Calculated properties

## tetragonal Hf<sub>3</sub>TiC<sub>4</sub> (space group No. 139)
PBEsol results
E<sub>form</sub>: -0.94 eV per atom

## rhombohedral Sn<sub>3</sub>Ge<sub>5</sub> (space group No. 160)
PET-MAD-S 1.6 (machine-learned potential) results
cell volume per atom: 27.6 Å^3/atom

## Nb3MoS8 (space group R3m), -1.5% biaxial strain in the (0001) plane
GFN1-xTB (tight binding) results
remark: doubtful: it relaxed to a cell whose proportions differ from the given one's by over 8%
cell volume per atom: 15.7 Å^3/atom

## trigonal In<sub>3</sub>P<sub>2</sub>As (space group No. 164), under uniaxial strain of +0.5% in the [0001] direction
r²SCAN results
cell parameter a: 3.914 angstrom
lattice parameter c: 9.730 angstrom
ρ<sub>calc</sub>: 6.192 g/cm^3
⟨d<sub>NN</sub>⟩: 2.759 angstrom
shortest P nearest-neighbour distance: 2.735 angstrom
longest P–X distance (X = first-shell neighbor): 2.767 angstrom

## RuSn4P4 (space group P1)
rev-vdW-DF2 results
hole eff. mass (directional harmonic avg.): 0.917 mₑ

## trigonal rubidium hexachlorohafnate (space group No. 164), in the Rb<sub>2</sub>TiCl<sub>6</sub> lattice
PBEsol results
remark: without LO-TO splitting
top zone-centre optical mode: 337 cm^-1

## monoclinic Al<sub>2</sub>SSe<sub>2</sub> (space group No. 8)
SevenNet-0 (machine-learned potential) results
lowest optical phonon frequency at Γ (imaginary shown as negative): 47.39 cm^-1

## tetragonal MoSiSb (space group No. 129)
LDA results
density of states N(E) averaged over approximately E<sub>F</sub> ± 0.2 eV: 0.714 states/eV per atom

## In3GaP4 (space group Pm)
rSCAN results
remark: doubtful: it includes the strain energy of another functional's geometry
E<sub>form</sub>: -0.38 eV per atom

## Ba3NiO4 (space group R-3c), -2.4% uniaxial strain along [11-20]
r²SCAN+rVV10 results
magnetization M: 0.25 μB per atom

## ε-Ag<sub>3</sub>Sn (space group No. 59), under uniaxial strain of +1.5% in the [010] direction
r²SCAN results
cell volume per atom: 18.9 Å^3/atom
experiment: unstrained Ag3Sn (Pmmn): volume = 18.49 Å³/atom (diffraction)

## CrB-type VB (space group Cmcm)
AM05 results
lowest optical phonon frequency at Γ (imaginary shown as negative): 297.3 cm^-1

## rhombohedral Sn<sub>3</sub>Te<sub>2</sub>Se (space group No. 155)
PBEsol results
remark: without LO-TO splitting
top zone-centre optical mode: 106 cm^-1

## KAlSeTe (space group I212121), +1.2% uniaxial strain along [010]
LDA results
total energy per atom referenced to zero strain: 0.589 meV atom⁻¹
axial stress under uniaxial loading (tensile positive): 0.517 GPa

## tetragonal YV<sub>2</sub>Al<sub>4</sub> (space group No. 139), in the YNb<sub>2</sub>Al<sub>4</sub> lattice
HSE12s results
calculated energy gap: 0.00 eV

## trigonal Pb<sub>3</sub>Hf<sub>2</sub>SnO<sub>9</sub> (space group No. 156)
M08-HX results
calculated energy gap: 6.96 eV

## trigonal RuSeF (space group No. 156), in the RuSF lattice
rVV10 results
magnetization M: 0.33 μB per atom

## orthorhombic Ta<sub>5</sub>Au (space group No. 65)
PET-MAD-S 1.6 (machine-learned potential) results
remark: without LO-TO splitting
top zone-centre optical mode: 164 cm^-1

## Nb2ZnC (space group P63/mmc)
r²SCAN results
cell volume per atom: 14.5 Å^3/atom

## trigonal SnTiS<sub>2</sub>Se<sub>2</sub> (space group No. 156)
LDA results
cell volume per atom: 21.4 Å^3/atom

## HgB2C8As8 (space group P-3m1)
optB86b-vdW results
E<sub>form</sub>: 1.35 eV per atom

## Ag2SbS3 (space group Imm2)
optB88-vdW results
E<sub>form</sub>: -0.20 eV per atom

## triclinic AgZn<sub>3</sub>InS<sub>5</sub> (space group No. 1)
LDA results
remark: doubtful: it includes the strain energy of another functional's geometry
E<sub>form</sub>: -0.72 eV per atom

## AgPbF6 (space group P-1)
HSE06 results
calculated energy gap: 0.00 eV

## monoclinic Ti<sub>4</sub>S<sub>3</sub>O<sub>3</sub> (space group No. 5)
PBEsol results
lowest optical phonon frequency at Γ (imaginary shown as negative): 40.52 cm^-1

## orthorhombic Na<sub>5</sub>LiTePo<sub>2</sub> (space group No. 44)
PBEsol results
ε<sub>s</sub>: 9.2

## Hf2InC MAX phase (space group P63/mmc)
SevenNet-0 (machine-learned potential) results
cell volume per atom: 17.9 Å^3/atom

## orthorhombic TlIn<sub>4</sub>I<sub>4</sub>Br (space group No. 71)
PBEsol results
ρ<sub>calc</sub>: 5.393 g/cm^3
⟨d<sub>NN</sub>⟩: 3.345 angstrom
cell parameter a: 4.791 angstrom
unit-cell parameter b: 6.760 angstrom
lattice parameter c: 23.79 angstrom
average bond length from I to its 6 closest atoms: 3.402 angstrom

## rhombohedral ScInAl<sub>2</sub>N<sub>4</sub> (space group No. 166), -1.2% (0001) biaxial strain
PBEsol on HSE06 bands+SOC results
remark: doubtful
hole mobility μ<sub>h</sub> at 300 K (averaged over directions): 68.27 cm²/(V s)
μ<sub>h</sub> (300 K, perpendicular to the strained plane): 107.2 cm²/(V s)

## tetragonal GeSi<sub>3</sub> (space group No. 115), under uniaxial strain of +2.4% in the [100] direction
PET-MAD-S 1.6 (machine-learned potential) results
cell volume per atom: 21.0 Å^3/atom

## tetragonal Ta<sub>3</sub>In (space group No. 123), under uniaxial strain of +2.4% in the [001] direction
r²SCAN results
product of resistivity and electron mean free path in the ab plane: 12.83 10⁻¹⁶ Ω m²
c-axis resistivity–mean free path product: 35.50 10⁻¹⁶ Ω m²
total energy per atom referenced to zero strain: 4.578 meV atom⁻¹
axial stress under uniaxial loading (tensile positive): 3.297 GPa

## Sc3TiGa2Co6 (space group Immm)
r²SCAN results
remark: doubtful: the cells may be in different spin or electronic states, so their differences needn't come from the stated change
cell volume per atom: 13.2 Å^3/atom